DFT results

BNi (space group P63/mmc)
functional: PBEsol
shear modulus G: 118 GPa
Young's modulus: 309 GPa

Ga3Pu (space group P63/mmc)
functional: r²SCAN
E_form: -0.5 eV/atom

BiGdO3 (space group P42/m)
functional: HSE06
computed energy band gap: 3.0 eV
experiment: BiGdO3 (fluorite-type cubic, Fm-3m): band gap = 2.25 eV (powder, UV-Vis diffuse reflectance)

PaPd6Sn(110) slab (space group Fm-3m)
functional: r²SCAN
work function Φ: 4.0 eV

Hf7N (space group P63/mmc)
functional: r²SCAN
total magnetic moment per atom: 0.0 μB/atom

O5SiSr3 (space group I4/mcm)
functional: r²SCAN
computed lowest direct bandgap: 4.67 eV

AgPd2Te6 (space group R-3)
functional: r²SCAN+rVV10
exfoliation energy normalised by in-plane area: 48.3 meV Å⁻²
exfoliation energy per unit area without the van der Waals term: 31.5 meV Å⁻²

O24Rb4Si11 (space group P-4)
functional: r²SCAN
E_form: -2.8 eV/atom

Ba4Sc2Hf2O11 (space group C2)
functional: r²SCAN
incompressibility: 132 GPa

CaO12Sn3Ti4 (space group P-1)
functional: PBEsol
shear modulus G: 34 GPa
Young's modulus: 83 GPa

AsGe3Te4 (space group R-3m)
functional: r²SCAN+D4
total magnetic moment per atom: 0.0 μB/atom

INi2Si2Sm2 (space group P-4m2)
functional: r²SCAN
volume per atom: 22 Å^3/atom

Nb15O37 (space group C2/m)
functional: r²SCAN
mass per unit volume: 4.50 g/cm³
E_hull (compound itself excluded from the hull): 3 meV/atom
cohesive energy: 6.76 eV/atom
DOS at the Fermi level: 0.13 per eV per atom

GaS2Sn3Te2Zr4 (space group P-42m)
functional: r²SCAN
E_form: -0.9 eV/atom

Pb2La2O7 (space group Fd-3m)
functional: r²SCAN
total magnetic moment per atom: 0.0 μB/atom

Cr2O6Sb (space group P42/mnm)
functional: r²SCAN
incompressibility: 236 GPa

F4Ga8O12Pb (space group C2/m)
functional: rev-vdW-DF2
volume per atom: 12 Å^3/atom

AsBeBr3Mg2 (space group P-3m1), H in an interstitial position
functional: r²SCAN+rVV10, against HSE06's band edges
donor ionization energy ΔE_D from the conduction band edge: 1.63 eV
defect acceptor level above the valence band edge: 0.52 eV
depth ΔE of the deepest defect level from the closer of E_c and E_v: 0.52 eV
formation energy of H_i⁺ at the VBM: 1.75 eV

BaO(0001) slab (space group P63/mmc)
functional: r²SCAN
ionization energy: 3.1 eV
experiment: BaO (Fm-3m): ionisation energy = 5 eV (photoemission threshold)

BaO4Sc2 (space group C2/c)
functional: r²SCAN
volume per atom: 14 Å^3/atom
experiment: volume = 14.01 Å³/atom (diffraction)

As8KNi8Tb3 (space group P4/mmm)
functional: r²SCAN
volume per atom: 17 Å^3/atom

Ti2Ir3Al (space group P-3m1), (0001) surface
functional: r²SCAN
surface energy: 1.7 J/m²

Al2O6W (space group P321)
functional: r²SCAN+U
mass per unit volume: 6.45 g/cm³
E_hull (compound itself excluded from the hull): 69 meV/atom

Mg2N3Ta (space group P21/c)
functional: r²SCAN
computed lowest direct bandgap: 1.66 eV

alpha-Si2Th
functional: r²SCAN
shear modulus G: 44 GPa
Young's modulus: 117 GPa

CsOSc2Te2(001) slab (space group P4/mmm)
functional: PBEsol
surface energy: 0.2 J/m²

Ba2O5Sb2 (space group Pnma)
functional: r²SCAN
mass per unit volume: 5.27 g/cm³
E_hull (compound itself excluded from the hull): -38 meV/atom
cohesive energy: 4.85 eV/atom

F2SSi (space group Amm2)
functional: r²SCAN+rVV10
volume per atom: 17 Å^3/atom

AgAu2 (space group P2/m), spin polarisation off
functional: r²SCAN
E_form: -0.1 eV/atom

Sc2Te2Se (space group Imm2)
functional: r²SCAN+rVV10
shear modulus G: 30 GPa
Young's modulus: 73 GPa

Ga2MgN2 (space group P3m1)
functional: r²SCAN
shear modulus G: 60 GPa
Young's modulus: 156 GPa

spinel GaV2O4 (space group Fd-3m)
functional: r²SCAN
incompressibility: 209 GPa